compound	symmetry	system	method	remark	result	experiment
Hf6CO2	P-31m	-	r²SCAN	-	resistivity from phonons at 300 K (in the basal plane) 117.1 μΩ cm; resistivity from phonons at 300 K (along c) 142.2 μΩ cm; electron-phonon coupling constant λ 0.861; electrons' mean free path at 300 K 1.702 nm	-
Nb4Ta3	I4/mmm	(110) biaxial strain, ε = -1.5%	HSEsol	-	density of states within about 0.2 eV of the Fermi level 1.114 states/eV per atom; energy relative to the unstrained cell 4.969 meV/atom; mean in-plane stress, positive in tension -3.386 GPa	-
AuPd3Ca2	R-3m	-	HSE	without LO-TO splitting	highest zone-center phonon frequency 228 cm⁻¹	-
TlAsS2	R3m	-	HSE	-	calculated band gap 1.3 eV	TlAsS2 (lorandite, P21/c): band gap = 2.25 eV (single crystal, polarized optical spectroscopy)